DFT results

HSE gives chalcopyrite ZnSiP2 (I-42d) a cell volume per atom of 19.1 Å^3/atom.

r²SCAN gives InGa₃PSb₃ (Cm) a cell volume per atom of 22.9 Å^3/atom.

r²SCAN gives InN (F-43m) (+2.4% biaxial strain in the (001) plane) a cell volume per atom of 15.9 Å^3/atom. Measurements on unstrained InN (P63mc) find a volume of 15.39 Å³/atom (diffraction).

r²SCAN+SOC gives Ca₃Cu₂ (P3̄m1) a cell volume per atom of 26.7 Å^3/atom.

r²SCAN+D3(BJ)-ATM predicts that HfSc₃Ta₄Ga₄ (I4mm) ([100] axis strained uniaxially by -1.5%) has a cell volume per atom of 18.8 Å^3/atom.

r²SCAN gives BaO (P6₃/mmc) a cell volume per atom of 24.9 Å^3/atom.

Hartree-Fock predicts that AgCd2GaTe4 (I-42m) has a cell volume per atom of 36.6 Å^3/atom.

GGA-PBEsol predicts that IrTaO₄ (I4₁md) has a cell volume per atom of 11.2 Å^3/atom.

HSE gives Si5C3 (R3m) (+1% uniaxial strain along [0001]) a cell volume per atom of 12.3 Å^3/atom.

vdW-DF2 predicts that CuAuMnGeSe4 (I-4) has a cell volume per atom of 26.8 Å^3/atom.

r²SCAN+D3(BJ) predicts that BeTe (P4₂/mnm) has a cell volume per atom of 23.3 Å^3/atom.

DFT-LDA predicts that IrPtSn4 (P4/mmm) (+0.8% biaxial strain in the (001) plane) has a cell volume per atom of 21.7 Å^3/atom.

r²SCAN+SOC predicts that Ti₄CN₂ (I4/mmm) has a cell volume per atom of 11.0 Å^3/atom.

r²SCAN gives CsCdCuSe₂ (Cmme) a cell volume per atom of 30.0 Å^3/atom.

PET-MAD-S 1.6 (machine-learned potential) gives TiRuCu (I4mm) a cell volume per atom of 13.7 Å^3/atom.

PET-MAD-S 1.6 (machine-learned potential) predicts that CaZn₂N₂ (P3̄m1) has a cell volume per atom of 12.3 Å^3/atom.